{"formula": "tetragonal PtS", "sg": "P4₂/m", "xc": "r2SCAN meta-GGA", "volume [Å³ per atom]": 17.2, "experimental value": "PtS (P42/mmc): volume 18.36 Å³/atom (diffraction)"}
{"formula": "tetragonal PtBeS₂", "sg": "P4₂/mmc", "case": "carriers: both", "xc": "PBEsol, with HSE06's band energies", "acoustic phonons' share of the electrons' resistance, to the nearest 5% [%]": 5, "electrons' density-of-states mass on HSE06's bands [mₑ]": 0.84, "hole mobility from full matrix elements, along the best axis [cm²/(V s)]": 260, "hole mobility in the basal plane, where the crystal is tetragonal, trigonal or hexagonal [cm²/(V s)]": 260, "hole mobility along c, where the crystal is tetragonal, trigonal or hexagonal [cm²/(V s)]": 70, "weighted hole mobility, the mobility times the density-of-states mass to the power 3/2 [cm²/(V s)]": 220}
{"formula": "hexagonal ReZr₈", "sg": "P6̄m2", "xc": "r2SCAN meta-GGA", "density [g/cm³]": 7.70, "energy above competing phases [meV/atom]": 158, "cohesive energy [eV/atom]": 5.82, "states at Fermi level [per eV per atom]": 1.05}
{"formula": "tetragonal Nb₄HfN", "sg": "I4/mmm", "case": "spin-orbit: if heavy", "xc": "Eliashberg theory (on r2SCAN's linear response, with PBEsol's spin-orbit correction)", "superconducting temperature by isotropic Eliashberg theory [K]": 4.7, "superconducting temperature by anisotropic Eliashberg theory in r2SCAN, with any correction for spin-orbit coupling [K]": 4.9, "electron-phonon coupling λ": 0.71, "logarithmic mean energy of the phonons that couple in r2SCAN, with any correction for spin-orbit coupling [meV]": 16.2, "Sommerfeld coefficient γ in r2SCAN, with any correction for spin-orbit coupling [mJ/(mol K²)]": 18.73, "London penetration depth without defects in r2SCAN, with any correction for spin-orbit coupling [nm]": 49}